formula; symmetry; system; experimental value; method; remark; result
MoNb2Zr2C5; R-3m; -; -; PET-OMat-S (machine-learned potential); -; bulk modulus 260 GPa
Ga2In2As3P; P3m1; +3% biaxial strain in the (10-10) plane; -; GFN1-xTB (tight binding); -; "energy relative to the unstrained cell 14.96 meV/atom; mean in-plane stress, positive in tension 3.180 GPa"
CdI2-type PdTe2; -; -1% uniaxial strain along [1-100]; unstrained PdTe2 (P-3m1): volume = 23.90 Å³/atom (113 K, diffraction); r2SCAN meta-GGA; -; volume 25.0 Å³/atom
MoWS3Se; P3m1; -0.5% biaxial strain in the (0001) plane; -; PBE+D3(BJ); -; "lattice constant a 3.165 Å; lattice constant c 12.29 Å; density 7.083 g/cm³; mean distance to the nearest neighbour 2.422 Å; shortest distance from S to its first shell of neighbours 2.393 Å; longest distance from S to its first shell of neighbours 2.410 Å"
Co3Cu2; P-3m1; +3.6% uniaxial strain along [0001]; -; DFT (PBEsol); -; magnetic moment 0.93 μB/atom
CuI; P4/nmm; +2% uniaxial strain along [110]; -; DFT-LDA; -; lowest optical phonon at the zone centre (negative if imaginary) 35.49 cm⁻¹
GaN; -; +2% uniaxial strain along [1-100]; unstrained GaN (wurtzite, P63mc): a = 3.189, c = 5.186 Å (298 K), density = 6.15 g/cm³ (300 K); DFT (PBE); -; "lattice constant a 3.263 Å; lattice constant c 5.228 Å; density 5.845 g/cm³; mean distance to the nearest neighbour 1.974 Å; shortest distance from N to its first shell of neighbours 1.974 Å; longest distance from N to its first shell of neighbours 1.984 Å"
Ga4Mn; Im-3m; -; -; DFT (PBE); -; volume 17.7 Å³/atom
AlCuCl4; P2/m; +2.4% uniaxial strain along [100]; -; PBE+D3(BJ); doubtful; hole mass (harmonic mean over directions) 4.913 m_e
matlockite (PbFCl); P4/nmm; +1.5% biaxial strain in the (001) plane; -; RPBE; -; hole mass (harmonic mean over directions) 1.581 m_e
hcp Zr; -; -; density = 6.5 g/cm³ (α), a = 3.231 Å (α, hP2); DFT (PBE); -; "density 6.471 g/cm³; mean distance to the nearest neighbour 3.189 Å; lattice constant a 3.233 Å; lattice constant c 5.172 Å; mean distance from the Zr site to its 12 nearest neighbours 3.211 Å"
Li2Pt; P6/mmm; -; -; PET-OMat-S (machine-learned potential); -; "shear modulus (Hill average) 30.71 GPa; Young's modulus (Hill average) 80.04 GPa; elastic constant C11 99.42 GPa; elastic constant C12 34.86 GPa; elastic constant C13 38.38 GPa; elastic constant C33 227.8 GPa"
MoWO5; I4mm; -; -; revTPSS; doubtful: it includes the strain energy of another functional's geometry; formation energy -1.69 eV/atom
InTi3N4; Pm-3m; -; -; DFT (PBE); -; lowest optical phonon at the zone centre (negative if imaginary) 128.3 cm⁻¹
HgO; P3221; -; -; PBE+D3(BJ); doubtful; "mean distance to the nearest neighbour 2.072 Å; shortest distance from Hg to another atom 2.072 Å"
NbTaV2O8; C2/m; +1.5% uniaxial strain along [100]; -; DFT (PBE); -; "longest distance from Nb to its first shell of neighbours 2.017 Å; mean transverse strain -0.571 %"
B1 SrTe; -; +1.6% biaxial strain in the (001) plane, other dimensions held; unstrained SrTe (Fm-3m): smallest direct gap = 3.6 eV (optical spectroscopy); GW (G0W0 from PBE); -; theoretical band gap 2.78 eV
ScBiFe2O6; R3; spins ferromagnetic; -; DFT-LDA; -; formation energy -2.07 eV/atom
HfZrO4; -; sheet; -; HSE06@PBE; -; ionization potential 9.06 eV
ZrHfGe2O8; C222; -; -; DFT (PBE); -; theoretical smallest direct gap 2.817 eV
Fe5Mn3; Cmm2; at 6 GPa; -; DFT (PBEsol); -; theoretical band gap 0.00 eV
ReMoS2Se2; -; sheet; -; DFT (PBEsol); -; theoretical band gap 0.00 eV
cubic NbSrO3; -; -; -; SCAN; doubtful; density of states within about 0.2 eV of the Fermi level 0.239 states/eV per atom
AgCsF2; P4/mmm; -; -; DFT (PBEsol); -; formation energy -1.55 eV/atom